First-principles data

WMo2Te2O15 (space group Cc) | DFT (r2SCAN) (remark: without LO-TO splitting) | maximum zone-center phonon frequency (no LO-TO splitting): 1040 1/cm
Ca3BiBr3 (space group Pm-3m) | r2SCAN+rVV10 | calculated density: 4.14 g/cm³ | decomposition energy (negative if stable): 19 meV per atom | crystal binding energy relative to isolated atoms: 3.81 eV/atom
Mg3V2B2O4 (space group R-3m) | DFT (r2SCAN) | volumetric heat capacity at 298 K in the harmonic approximation (r2SCAN): 3.30 MJ/(m³·K)
NaMgN (space group P4/nmm) | rev-vdW-DF2 | net spin moment: 0.00 μB per atom
CaRh2P2 (space group I4/mmm) | DFT (PBEsol) | intrinsic resistivity at 300 K: 54.3 uOhm cm
CaMg7B2 (space group P3m1) | DFT (PBEsol) | net spin moment: 0.00 μB per atom
ThSi2-type YSi2 | r2SCAN+rVV10 | calculated bandgap: 0.00 eV; vs measured: YSi2 (phase not stated): band gap 0 eV (metallic, no gap)
ScIn2P3S12 (space group C2), treated as non-magnetic | r2SCAN+rVV10 | calculated density: 2.92 g/cm³ | crystal binding energy relative to isolated atoms: 3.81 eV/atom
Li2Br3O2(ClO2) (space group Cm) | r2SCAN+rVV10 | net spin moment: 0.00 μB per atom
Pd2CuAgH2 (space group Cmmm) | linear response in PBEsol | electron-phonon coupling constant λ: 0.34
ZrNbTlC (space group P6_3mc) | DFT (r2SCAN) | calculated bandgap: 0.00 eV
rhombohedral CsGeI3 | HISS | calculated electronic band gap at the HISS level: 1.26 eV | calculated HISS minimum direct gap minus fundamental gap: 0.00 eV; vs measured: band gap 1.6 eV
NaMgAs (space group P4/nmm) | hybrid DFT (HSE06) | calculated bandgap: 1.80 eV
SbF3 (space group C2) | r2SCAN+rVV10 | calculated smallest valence-to-conduction band separation at the same k-point: 4.96 eV
Y2RuGe2 (space group C2/m) | DFT (r2SCAN) | r.m.s. velocity on the Fermi surface: 2.51 10⁵ m/s
AlB2-type TaB2 | DFT (r2SCAN) | intrinsic resistivity at 300 K: 11.8 uOhm cm; vs measured: resistivity 37.4 μΩ cm (293 K)
Al5Si5C6N4 (space group P3m1) | DFT (r2SCAN) | atomic volume: 10.5 A^3/atom
double perovskite Cs2BiCuBr6 | DFT (r2SCAN) | calculated bandgap: 0.87 eV
Na3Li2Hg3 (space group P6_3/mcm) | r2SCAN, for the best-conducting or the mean polarisation | lowest plasmon excitation energy (polarization-averaged or polarized along the best-conducting direction): 7.09 eV
LiLa3Bi5 (space group P6_3/mcm) | DFT (PBEsol) | mean linear thermal expansion coefficient at 300 K (full QHA, PBEsol): 22.4 ppm/°C | degree of compensation of positive thermal expansion by NTE modes at T = 300 K, calculated with PBEsol: 0.0 %
ordered Sc0.5Ga0.5N (space group P3m1) | hybrid DFT (HSE06) | calculated smallest valence-to-conduction band separation at the same k-point: 3.76 eV
ScReSi (space group P-62m) | DFT (PBE) | net spin moment: 0.00 μB per atom
Rb3Sn2Br9 (space group P3m1) | r2SCAN+rVV10 with independent particles and HSE06's gap | electronic contribution to the relative permittivity at the independent-particle level: 5.40 | polarization-dependent absorption edge shift: 0.02 eV | maximum theoretical power conversion efficiency (PCE) of a solar absorber layer 50 nm thick: 17.6 % | linear absorption coefficient at a wavelength of 589 nm: 11.54 per μm
NaCl-type ZrP | DFT (r2SCAN) | minimum over directions of the r2SCAN phonon-limited resistivity ρ at 300 K: 26.84 uOhm cm | ρ_max/ρ_min over crystal directions in r2SCAN: 1 | phonon-limited resistivity at 77 K from the Ziman formula (r2SCAN): 4.56 uOhm cm | phonon-limited temperature coefficient of resistivity α (r2SCAN, 300 K): 0.36 % per K | τ_Drude (300 K, r2SCAN): 4.1 fs | ħω_p (r²SCAN): 6.69 eV